First-principles data

formula; symmetry; case; measured; theory; remark; result
YTaO4; P-4m2; -; -; DFT (PBE); doubtful; electron effective mass m* 0.70 m_e
CuLiB2C2; Imm2, No. 44; +1.6% uniaxial strain along [001], other dimensions held; -; PET-OMAD-S (machine-learned potential); -; "E(ε) − E(0) 3.006 meV per atom; longitudinal stress in uniaxial tension (+) or compression (−) 7.352 GPa"
tantalum(IV) sulfide (TaS2); -; nanosheet; -; DFT (PBE); -; WF 5.05 eV
MoSnLi2O6; R-3, No. 148; -; -; DFT (LDA); -; atomic volume 10.2 Å³/atom
GaScO3; R-3, No. 148; -; -; hybrid DFT (HSE06); -; computed minimum direct energy gap 6.133 eV
tetradymite-type Sb2SeTe2; -; -; volume = 30.32 Å³/atom (302 K, diffraction); DFT (LDA); -; atomic volume 29.2 Å³/atom
cadmium(II) sulfide (CdS); P63mc, No. 186; at 4.5 GPa; CdS (hexagonal, P63mc) at ambient pressure: density = 4.826 g/cm³ (single crystal, 298 K); DFT (PBE); -; "cell parameter a 4.093 Å; length of lattice vector c 33.40 Å; crystal density 4.951 g/cm³; average nearest-neighbor distance ⟨dNN⟩ 2.506 Å; minimum first-shell coordination distance d_min of S 2.505 Å; d_max from S to its first coordination shell 2.507 Å"
magnesium metatitanate (MgTiO3); P4mm, No. 99; -; MgTiO3 (geikielite (hexagonal), R-3): refractive index = 2.19 (mean index); AM05; -; "lowest Γ-point phonon frequency excluding acoustic modes (imaginary reported as negative) 93.43 1/cm; mean electronic dielectric constant ε∞ 4.083; static refractive index n(0) averaged over directions 2.021; double refraction (ne − no) -0.068"
Sn3Ge4Te7; C2/m, No. 12; -; -; HSEsol; doubtful: the step to a band edge, which was taken from another method's bands, may not hold here; computed bandgap energy 0.38 eV
TiSnPb2O6; Fm-3m, No. 225; -; -; LDA+U; -; "harmonic mean of the directional hole effective masses 0.515 m_e; G_VRH 72.74 GPa; E_VRH 193.5 GPa; E − E(P4mm) 2.33 meV per atom"
tin carbide (SnC); P63mc, No. 186; -; -; DFT (PBE); -; atomic volume 16.4 Å³/atom
In5Cl9; R-3c; +2.4% biaxial strain in the (0001) plane; -; DFT (PBEsol); doubtful; harmonic mean of the directional hole effective masses 3.579 m_e
Co6Cu; R-3m; -; -; DFT (PBEsol); -; "cell parameter a 2.455 Å; length of lattice vector c 42.37 Å; crystal density 9.393 g/cm³; average nearest-neighbor distance ⟨dNN⟩ 2.427 Å; minimum first-shell coordination distance d_min of Co 2.415 Å; d_max from Co to its first coordination shell 2.529 Å"
SnZnO2; P4mm, No. 99; at 1 GPa; -; PBE+D3(BJ); -; electron effective mass m* 0.49 m_e
tantalum(V) oxide (Ta2O5); Cmmm, No. 65; -; Ta2O5 (Pmmm): volume = 12.73 Å³/atom (diffraction); DFT (PBE); -; atomic volume 14.0 Å³/atom
Ni8PdPtFe2; Pm, No. 6; -; -; DFT (LDA); -; net magnetic moment μ 0.94 μB/atom